Simulation summary

HSE06+D3(BJ) gives C31H16Br2N9 [P-1, #2] (at 1.5 GPa) (remark: doubtful: the cell isn't fully relaxed) a volume of 10.9 Å3/atom. Experiment gives C31H16Br2N9 (P-1) at ambient pressure a volume of 12.22 Å³/atom (293 K, diffraction).